Benchmark for diamond cubic Si (Fd-3m)

Young's modulus. Calculations give 151.6 GPa with PBEsol, 123.1 GPa with SevenNet-l3i5 (machine-learned potential), 167 GPa with HSE06, 166 GPa with r2SCAN+rVV10, 157 GPa with LDA, 151.9 GPa with PBE, 149.8 GPa with revPBE, 157 GPa with rev-vdW-DF2, 152.5 GPa with AM05, 140.2 GPa with BLYP, 152 GPa with rVV10, 145.8 GPa with PET-OMat-S (machine-learned potential), 168 GPa with PBE0 and 166.5 GPa with r²SCAN. Experiment gives 165 GPa (bulk), 163 GPa (single crystal, listed for {111} crack plane), 160 GPa (300 K, nominal value) and 162 GPa.

Electron mobility at 300 K. Calculations give 1478 cm²/(V s) with PBEsol on HSE06 bands + SOC. In the lab it is 1350 cm²/(V s) (295 K, drift mobility).

Transverse speed of sound. Calculations give 5.454 km/s with r²SCAN, 4.591 km/s with SevenNet-l3i5 (machine-learned potential), 5.34 km/s with BEEF-vdW, 5.2 km/s with vdW-DF3-opt2, 5.199 km/s with SCC-DFTB (tight binding), 5.145 km/s with PBEsol, 4.28 km/s with CHGNet 0.3.0 (machine-learned potential), 5.208 km/s with LDA, 5.273 km/s with rVV10, 5.278 km/s with optB88-vdW, 5.241 km/s with PBE, 5.325 km/s with rev-vdW-DF2, 4.671 km/s with PET-OMAD-S (machine-learned potential) and 5.253 km/s with revPBE. Measurements give 5.35 km/s (298 K, isotropic average from elastic moduli), 5.33 km/s, 5.344 km/s (cubic, 0 K) and 5.84 km/s (approximate).

Bulk modulus. Calculations give 97.8 GPa with HSE06, 93.73 GPa with PBEsol, 97 GPa with r²SCAN, 98.6 GPa with r2SCAN+rVV10, 70.06 GPa with CHGNet 0.3.0 (machine-learned potential), 88.95 GPa with PW91, 91.09 GPa with optB86b-vdW, 86.36 GPa with MACE-MPA-0 (machine-learned potential), 84.02 GPa with GFN1-xTB (tight binding), 98.7 GPa with PBE0, 88.8 GPa with PBE, 95.1 GPa with r2SCAN, Reuss's bound at 300 K, 99.6 GPa with AFQMC on the volume (with the RPA's size correction) and 98.4 GPa with r2SCAN+D4. Experiment gives 97.6 GPa.

Thermal expansion at 300 K. Calculations give 2.9 10⁻⁶/K with r²SCAN, 2.9 10⁻⁶/K with r2SCAN, quasi-harmonic to first order, 2.926 10⁻⁶/K with PBE, 2.043 10⁻⁶/K with PET-OMAD-S (machine-learned potential), 2.276 10⁻⁶/K with PBEsol and 2.41 10⁻⁶/K with LDA. Experiment gives 2.6 10⁻⁶/K (substrate), 2.62 10⁻⁶/K (diamond) and 2.56 10⁻⁶/K (diamond).

C44. Calculations give 75 GPa with vdW-DF3-opt2, 82.2 GPa with PBE0, 76.74 GPa with LDA, 79.24 GPa with MEAM (force field), 74.5 GPa with vdW-DF-cx, 83.98 GPa with SCAN, 74.45 GPa with optB86b-vdW, 81.5 GPa with HSE06, 77.05 GPa with modified Tersoff (force field), 77.74 GPa with rev-vdW-DF2, 83.4 GPa with r2SCANh, 81.66 GPa with r2SCAN+rVV10, 73.72 GPa with PBEsol and 74.73 GPa with PBE. In the lab it is 79.2 GPa (diamond, single crystal), 79.6 GPa (diamond, single crystal, pure), 80 GPa (single crystal, 300 K) and 79 GPa (diamond, single crystal, 298 K, p-type, 160 ohm cm, Debye-Sears effect).

TO phonon. Calculations give 506 cm⁻¹ with PET-OMat, harmonic, on a structure that the potential relaxed and DFT didn't, 506 cm⁻¹ with rev-vdW-DF2, 506 cm⁻¹ with PET-OMAD, harmonic, on a structure that the potential relaxed and DFT didn't, 526 cm⁻¹ with r2SCANh, 531 cm⁻¹ with PBE0, 503 cm⁻¹ with optB88-vdW, 506 cm⁻¹ with optB86b-vdW, 524 cm⁻¹ with LAK, 536 cm⁻¹ with MS2, 519 cm⁻¹ with r²SCAN, 514 cm⁻¹ with OFR2, 528 cm⁻¹ with HSE06, 514 cm⁻¹ with LDA and 509 cm⁻¹ with PBEsol. In the lab it is 517 cm⁻¹ (diamond, 298 K), 518 cm⁻¹ (300 K), 520 cm⁻¹ (diamond, single crystal, Raman) and 522 cm⁻¹ (Raman scattering).

Lattice thermal conductivity at 300 K. Calculations give 159.6 W/(m K) with PET-MAD-S 1.6 (machine-learned potential), 159.7 W/(m K) with Boltzmann equation in r2SCAN, 150.8 W/(m K) with PET-OMat-S (machine-learned potential), 162.3 W/(m K) with r²SCAN, 107.1 W/(m K) with PET-OMAD-S (machine-learned potential) and 127.9 W/(m K) with PBEsol. Measurements give 150 W/(m K) (thermal conductivity, bulk), 1.57 W/(cm K), or 157 W/(m K) (thermal conductivity, diamond), 1.48 W/(cm K), or 148 W/(m K) (thermal conductivity, diamond, 300 K) and 146 W/(m K) (thermal conductivity, 295 K, time-domain thermoreflectance).

Density. Calculations give 2.28 g/cm³ with PBE, 2.325 g/cm³ with PBEsol, 2.38 g/cm³ with HSE06+D3, 2.352 g/cm³ with LDA, 2.32 g/cm³ with HSE06, 2.32 g/cm³ with r2SCAN+rVV10, 2.31 g/cm³ with r²SCAN and 2.28 g/cm³ with LAK. In the lab it is 2.33 g/cm³ (cubic, 298 K), 2.328 g/cm³ (cubic, 300 K) and 2300 kg/m³, or 2.3 g/cm³ (cubic).

C12. Calculations give 65.87 GPa with MACE-MPA-0 (machine-learned potential), 62.4 GPa with HSE06, 52.75 GPa with RPBE, 63.14 GPa with LDA, 55.58 GPa with rev-vdW-DF2, 45 GPa with vdW-DF2, 65.4 GPa with r2SCAN0, 62.39 GPa with PBEsol, 59.34 GPa with PET-MAD-S 1.6 (machine-learned potential), 56.74 GPa with PBE, 61.63 GPa with r²SCAN, 61.53 GPa with WC, 64.63 GPa with modified Tersoff (force field) and 63.1 GPa with PBE0. In the lab it is 63.9 GPa (cubic, single crystal, 298 K).